{"compound": "In2Al3P3As2", "space_group": "R3m", "system": "+2.4% biaxial strain in the (0001) plane, other dimensions held", "method": "DFT (PBEsol)", "hole conductivity effective mass (directional harmonic mean) [m_e]": 0.212, "E_strained − E_unstrained [meV atom⁻¹]": 13.96, "mean biaxial stress (tension positive) [GPa]": 3.815}
{"compound": "AgTe", "space_group": "F-43m", "experiment": "AgTe (Pnma): volume = 25.74 Å³/atom (diffraction)", "method": "DFT (PBE)", "cell volume per atom [Å^3/atom]": 31.7}